Computed values

Compound, Symmetry, System, Theory, ΔEf [eV/atom], measured
Zr2TiGeO8, "P2, #3", -, r²SCAN, -3.07, -
CsCd4As3, "P4/mmm, #123", -, r²SCAN, -0.37, -
Sc2Pd3Ag3, Pmmm, -, r²SCAN, -0.49, -
Hf12TiN7F, "P1, #1", spin-unpolarized, r²SCAN, -1.43, -
Zr3PbC2, P63/mmc, -, r²SCAN, -0.90, -
La2SbI2, P-3m1, -, vdW-DF3-opt2, -1.43, -
Zn3TeS2, Cc, -, r²SCAN+rVV10, -0.79, -
ordered InSb0.5P0.5, "I-42d, #122", -, r²SCAN, -0.29, -
Ti2WGa, "Fm-3m, #225", -, r²SCAN, -0.28, -
Mg32Nb15AsO72, "P3, #143", -, r²SCAN, -2.95, -
TiSe, "P63/mmc, #194", -, LDA, -1.25, "TiSe (phase not stated): formation enthalpy -222 kJ/mol (298.15 K, provisional value, uncertainty 42 kJ/mol, phase homogeneity range uncertain, calorimetry)"
Fe5Co4, "I4/mmm, #139", -, r²SCAN, -0.16, -
Ca2Fe2O5, "Ima2, #46", -, HSE06, -2.37, Ca2Fe2O5 (Pnma): formation enthalpy -511.3 kcal/mol (298 K)
Y3Mg2Pd3, "P63/mcm, #193", -, r²SCAN, -0.73, -
TlThN, P4/nmm, -, r²SCAN, -1.26, -
Ba3CdTa2O9, "P-3m1, #164", -, r²SCAN, -3.06, -
HfSiO4, I41/amd, -, PBE0, -3.32, "formation enthalpy -2050 kJ/mol, or -3.542 eV/atom (powder, 298 K, drop solution calorimetry)"
CaAs2P, "P-1, #2", -, r²SCAN+rVV10, -0.69, -
NiAs-type MgTe, "P63/mmc, #194", -, r²SCAN+rVV10, -1.01, "MgTe (wurtzite (B4), P63mc): formation enthalpy -208 kJ/mol, or -1.08 eV/atom (298 K)"
ordered Mg2.5Zn0.5N2, "Pmmn, #59", -, HSE06, -0.57, -
GaVO3, P63/mmc, -, r²SCAN+U, -2.29, -
Ni16MnSn15O48, "R3, #146", -, r²SCAN+U, -1.62, -
Zr5Pb3Ge, P63/mcm, -, r²SCAN, -0.57, -
Ruddlesden–Popper Ca3Mn2O7, "Cmc21, #36", -, r²SCAN, -2.74, -